With r2SCAN+D3(BJ)-ATM, we obtain for tetragonal ScLa2Te2S2 (I4/mmm) a formation energy from the elements of -2.09 eV atom⁻¹.
Calculations on a neutral Cu vacancy (site 2 of 2) in Au2Cu (P-62m) (27-atom cell) with HSE yield an electronic DOS in a window of about ±0.4 eV centered on the Fermi energy of 0.250 states/eV per atom.
With vdW-DF-C09, we obtain for a (100)-oriented tetragonal MnTiO4 surface (I-4m2) (5.6 Å thin film) (remark: doubtful: it includes the strain energy of another functional's geometry) an E_surf of 1.15 J/m^2.
Calculations on Ni_Pt× in monoclinic Cu3Ni2Pt (Cm) (36-atom simulation cell) with r²SCAN (remark: doubtful) yield a spin polarisation in the vicinity of the Fermi level of -49.00 % and a maximum local spin moment of 0.648 μ_B.
Calculations on a (010)-oriented orthorhombic Ga3NP2 surface (Imm2) (21.9 Å thin film) with LDA yield a computed direct gap E_g,dir of 0.199 eV.
Calculations on Pb_In in a sheet of InSbSe3 (1-in-4 replacement) with GGA-PBEsol (remark: doubtful) yield a workfunction of 5.27 eV.
With r²SCAN, we obtain for orthorhombic Ga2Cr3Mn (Amm2) a density ρ of 8.085 g cm⁻³, a mean nearest-neighbour distance of 2.426 Å, a cell length a of 4.107 Å, a length of lattice vector b of 4.109 Å, a c-axis lattice parameter of 8.528 Å and a Mn–neighbour distance averaged over the 8 closest atoms of 2.463 Å.
With MACE-MPA-0 (machine-learned potential), we obtain for a (001)-oriented cubic AlAu4 surface (P2_13) (6.9 Å thin film) an E_surf of 0.77 J/m^2.
With GGA-PBEsol, we obtain for a (110)-oriented tetragonal Rh5Ti4Sc surface (P4/mmm) (8.4 Å thin film) an electronic DOS in a window of about ±0.2 eV centered on the Fermi energy of 0.829 states/eV per atom.
Calculations on a (110)-oriented tetragonal Ti5Se4 surface (I4/m) (20.3 Å thin film) with HSE yield an electronic DOS in a window of about ±0.2 eV centered on the Fermi energy of 0.469 states/eV per atom.
With DSH, we obtain for vanadium replacing Cr in monoclinic chromium difluoride dioxide (P2_1/c) (1-in-8 replacement) (remark: doubtful: this method may have relaxed the cell to another structure than the given one) a computed largest eigenvalue gap in the neighborhood of the Fermi level of 5.999 eV and a computed energy separation between the highest filled and lowest empty states of 5.999 eV.
With HSE, we obtain for a (110)-oriented tetragonal In2ZnPd3 surface (P4/mmm) (11.2 Å thin film) a computed energy gap of 0.00 eV.
Calculations on Va_Ag× in cubic AgIrSc2 (Fm-3m) (32-atom simulation cell) with r²SCAN yield a mean radial shift ⟨Δr⟩ of the defect's first neighbours (negative if inward) of -0.096 Å and a maximum host-atom displacement Δr_max of 0.096 Å.
In experiments on bulk CdSiP2 (chalcopyrite, I-42d), the smallest direct gap is 2.75 eV (300 K, electroreflectance). Calculations on the (110) surface of CdSiP2 (I-42d) (6.0 Å film) with HSE yield a computed direct gap E_g,dir of 1.230 eV.
With r2SCAN+SOC, we obtain for a neutral Ca vacancy in Ca2LaAlN (P4/mmm) (30-atom cell) an electronic DOS in a window of about ±0.4 eV centered on the Fermi energy of 0.712 states/eV per atom.
Calculations on monoclinic Sn6NiCo3Y (Cm) with r²SCAN yield a formation energy from the elements of -0.17 eV atom⁻¹.
With GGA-PBEsol, we obtain for a (100)-oriented tetragonal CuPdPtHf surface (I-4m2) (9.9 Å thin film) a workfunction of 4.51 eV.
Calculations on orthorhombic In3AlRh2Ir2Fe4Hf4 (Fmm2) with HSE yield an E_mix (ref. Hf2Fe2IrRhAl2 and Hf2Fe2IrRhIn2, both P-4m2) of 2.374 meV per atom.
With MS2, we obtain for cubic AuZr3N (Pm-3m) an electronic DOS in a window of about ±0.4 eV centered on the Fermi energy of 0.663 states/eV per atom.
Experiment gives MoTe2 (P63/mmc) an electron affinity of 4.14 eV (film, 5.6 nm, UPS valence edge combined with the Tauc gap). Calculations on a 2D sheet of hexagonal molybdenum(IV) telluride (P6_3mc) (layer count 2) with HISS yield an electron affinity (EA) of 3.82 eV.
With GGA-PBEsol, we obtain for Cu2HgSiSe2Te2 (Aem2) a 50th-percentile optical transition energy of 2.652 eV.
Calculations on H_i× in cubic potassium trifluorocuprate(II) (Pm-3m) (40-atom simulation cell) with rMS-RPBEl yield an electronic DOS in a window of about ±0.4 eV centered on the Fermi energy of 0.345 states/eV per atom.
Calculations on a (100)-oriented tetragonal Cs2TeCl4Br2 surface (I4/mmm) (11.3 Å thin film) with v2-sregTM yield an electron affinity (EA) of 3.74 eV.
With r²SCAN, we obtain for Hg_Au in orthorhombic AuK2P (Cmcm) (1-in-8 replacement) (remark: doubtful) a ΔE_sub of 1.48 eV.